CaZrN2 (R-3m) (+0.5% biaxial strain in the (0001) plane) was studied in HSE06, where its calculated Eg equals 1.44 eV. Within HSEsol+SOC, W5Mo (P-3m1, no. 164) is found to have a calculated Eg of 0.00 eV. Within PBEsol, TiRh2 (Cmmm, no. 65) (-0.5% biaxial strain in the (001) plane) is found to have a calculated Eg of 0.00 eV. Within HSE06, Ca2LaS3 (P-3m1, no. 164) is found to have a calculated Eg of 0.00 eV. CsK2F3 (P-3m1, no. 164) was studied in DD-RSH-CAM, where its calculated Eg equals 11.59 eV. Within LDA, LaPdTe (P-6m2, no. 187) is found to have a calculated Eg of 0.00 eV. Within M11, BaCaCdP2 (Cmc21) is found to have a calculated Eg of 6.03 eV. TaHfSe4 (P2/m) was studied in HISS, where its calculated Eg equals 0.00 eV. NbMoS4 (Pm, no. 6) was studied in HSE06+D3(BJ), where its calculated Eg equals 0.00 eV. tetragonal zircon bismuth orthovanadate (I4_1/amd, no. 141) (+1.5% uniaxial strain along [001]) was studied in WC, where its calculated Eg equals 2.45 eV. Within PBEsol, MnGaP2O8 (C2) (on the lattice of AlGaP2O8) is found to have a calculated Eg of 0.15 eV. Within HSE06, CsRbThPbS4 (P2/m) is found to have a calculated Eg of 2.63 eV. TaNb2Mo5 (I4/mmm, no. 139) (-0.5% biaxial strain in the (001) plane) was studied in r2SCAN, where its calculated Eg equals 0.00 eV. ordered Sn0.125Si0.375Ge0.5 (R3m, no. 160) was studied in LDA, where its calculated Eg equals 0.00 eV. Within r2SCAN0, ordered ZnS0.5Se0.5 (P-4m2, no. 115) (at 3 GPa) is found to have a calculated Eg of 3.85 eV. Zr3PtS3Se5 (P3m1, no. 156) was studied in HSE06, where its calculated Eg equals 0.60 eV. Within PBE0, zinc-blende BP (F-43m) (+1% uniaxial strain along [110]) is found to have a calculated Eg of 2.56 eV. Experiment gives unstrained BP (zinc blende, F-43m) a band gap of 2.0 eV. Within r2SCAN, tetragonal strontium titanium oxide (I4/mcm, no. 140) (+1.2% shear strain between [110] and [001]) is found to have a calculated Eg of 2.30 eV. Experimentally, unstrained SrTiO3 (perovskite, I4/mcm) has a band gap of 3.26 eV (single crystal, 3 K, optical absorption). Within GLLB-SC, ZnMoN2 (P63/mmc) (-0.5% biaxial strain in the (0001) plane) is found to have a calculated Eg of 0.50 eV. Within HSE06, ordered Mg0.4Zn0.6O (I-4m2, no. 119) (-1% biaxial strain in the (001) plane) is found to have a calculated Eg of 3.11 eV. In the lab, Mg0.4Zn0.6O (alloy, wurtzite, P63mc) shows an optical gap of 4.35 eV (film, 298 K, direct-gap plot, excitonic edge, barrier layer, optical transmittance). Within HSE06, K2GeBr4 (C2/m) (on the lattice of K2SnBr4) is found to have a calculated Eg of 3.08 eV. Within HLE16, Li2HgSnSeTe3 (Cm, no. 8) is found to have a calculated Eg of 1.04 eV. CdHg3SeTe3 (R3m, no. 160) was studied in HSE06, where its calculated Eg equals 0.25 eV. Ru2Ni (I4/mmm, no. 139) (on the lattice of Ru2Pt) was studied in r2SCAN+rVV10, where its calculated Eg equals 0.00 eV.